With r²SCAN+rVV10, we obtain for Sn₂HfGeO₈ (Pm, no. 6) a compression modulus of 183 GPa.
With MACE-MPA-0 (machine-learned potential), we obtain for GeSiO4 (Cmmm) (on the lattice of ZrSiO4) a compression modulus of 71 GPa.
Calculations on L12 Ir₃Ta (Pm3̄m, no. 221) with PBE yield a compression modulus of 327 GPa.
With LDA, we obtain for GaAlSe₃ (R32, no. 155) a compression modulus of 80 GPa.
Calculations on MoHfO₅ (Cm, no. 8) (Cm chemical order, 71% hetero-pairs) with PET-MAD-S 1.6 (machine-learned potential) yield a compression modulus of 110 GPa.
Calculations on CoPd3Ni2 (Amm2) with MACE-MPA-0 (machine-learned potential) yield a compression modulus of 171 GPa.
Calculations on rock-salt CsBr (Fm3̄m, no. 225) with PBEsol yield a compression modulus of 13 GPa. Experiment gives CsBr (CsCl structure, Pm-3m) a bulk modulus of 15.93 GPa (298 K, from single-crystal elastic constants).
Calculations on cubic MoBaO₃ with PET-MAD-S 1.6 (machine-learned potential) yield a compression modulus of 166 GPa.
Calculations on Pb₁₀S₉Se (C2/m, no. 12) with PET-OMAD-S (machine-learned potential) yield a compression modulus of 53 GPa.
Calculations on LaGdV2O8 (I-4m2) with MACE-MPA-0 (machine-learned potential) yield a compression modulus of 114 GPa.
With PET-MAD-S 1.6 (machine-learned potential), we obtain for Heusler InAg₂Li (Fm3̄m, no. 225) a compression modulus of 63 GPa.
Calculations on PbTe (Fm3̄m, no. 225) (4 GPa) with WC yield a compression modulus of 67 GPa. When PbTe (Fm-3m) at ambient pressure is measured, the bulk modulus is 41.1 GPa (303 K).
With PBEsol, we obtain for TiSi₅N₈ (F4̄3m, no. 216) a compression modulus of 286 GPa.
Calculations on MgCdZnTe3 (P3m1) with PBE yield a compression modulus of 37 GPa.
With RPBE, we obtain for MnSrO₃ (Pm3̄m, no. 221) (remark: not the ground state) a compression modulus of 139 GPa. Measurements on MnSrO3 (4-layer polytype, P63/mmc) find a bulk modulus of 115.6 GPa (powder, synchrotron XRD in diamond anvil cell).
With PET-OMat-S (machine-learned potential), we obtain for Co₇Fe₃Mn₂ (Fmmm, no. 69) a compression modulus of 65 GPa.